{"compound": "AlB2-type MnB2", "space_group": "P6/mmm", "method": "DFT (r2SCAN)", "volume [Å³ per atom]": 7.9, "measured": "volume = 7.92 Å³/atom (diffraction)"}
{"compound": "MnGa₂", "space_group": "P4/mmm", "method": "DFT (r2SCAN)", "volume [Å³ per atom]": 16.3}
{"compound": "Mg₃Sn₂O₇", "space_group": "Cmc2₁", "method": "DFT (r2SCAN)", "volume [Å³ per atom]": 11.0}
{"compound": "Zr₂MoIn", "space_group": "Fm3̄m", "method": "DFT (r2SCAN)", "volume [Å³ per atom]": 20.3}
{"compound": "Hf₄GaC₂", "space_group": "P6₃/mmc", "method": "DFT (r2SCAN)", "volume [Å³ per atom]": 16.2}
{"compound": "ilmenite-type LiNbO3", "space_group": "R-3", "method": "DFT (r2SCAN)", "volume [Å³ per atom]": 11.1, "measured": "volume = 11.26 Å³/atom (diffraction)"}
{"compound": "scandium orthoaluminate perovskite", "space_group": "Pnma", "method": "r²SCAN0", "volume [Å³ per atom]": 9.1, "measured": "volume = 9.30 Å³/atom (293 K, diffraction)"}
{"compound": "Nb₄O₅", "space_group": "P4₂/nmc", "method": "DFT (r2SCAN)", "volume [Å³ per atom]": 11.9, "measured": "volume = 11.83 Å³/atom (diffraction)"}